Calculated properties

| Crystal | Space group | Case | Theory | Remark | Result | measured |
|---|---|---|---|---|---|---|
| Cu2SnTe3 | Cc | - | r2SCAN | - | cell length a 7.500 angstrom; b-axis length 12.97 angstrom; lattice parameter c 7.516 angstrom; ρ 6.058 g/cm³; average distance from each atom to its closest neighbor 2.607 angstrom; conventional unit-cell parameter β 109.5 deg | Cu2SnTe3 (tetragonal): density 6.21 g/cm³ |
| Li7NbO6 | R3, no. 146 | +1% biaxial strain in the (11-20) plane | LDA | doubtful: the differences between the cells may be largely numerical noise or rounding | effective mass of electrons 2.44 m₀ | - |
| C24H16 | P2_1, no. 4 | at 4 GPa | LDA | - | calculated band gap E_g 0.54 eV | C24H16 (P21): optical gap 2.21 eV (film, UV-vis absorption onset) |
| Sn4C2AsSe | P-6m2, no. 187 | - | r2SCAN+rVV10 | - | DOS within ~0.2 eV of E_F 0.220 states/eV per atom | - |
| Ca2MgO3 | Immm, no. 71 | - | r2SCAN | - | V/N 12.3 A^3/atom | - |
| Ag3ZrF7 | R3m, no. 160 | - | r2SCAN | - | V/N 14.1 A^3/atom | - |
| C10H2F4O2Te | P-1, no. 2 | - | rVV10 | - | effective mass of electrons 1.10 m₀ | - |
| PbSi4O9 | C2, no. 5 | - | r2SCAN+rVV10 | - | V/N 11.0 A^3/atom | - |
| Sr2HgGe | Pm-3m | - | PBEsol | doubtful: two programs disagree under PBEsol | optical constant n at 193 nm 0.903 | - |
| Nb2MoIr | Fm-3m | - | PBEsol | without LO-TO splitting | highest optical phonon frequency at Γ 217 1/cm | - |
| orthorhombic CuGeO3 | - | +4.5% shear strain between [001] and [100] | PBEsol+SOC | - | magnetic moment 0.19 μB/atom | - |
| cubic HgTe | F-43m, no. 216 | - | RPA@r2SCAN | doubtful: it includes the strain energy of another functional's geometry | total energy with respect to the P63/mmc structure -158.8 meV/atom | - |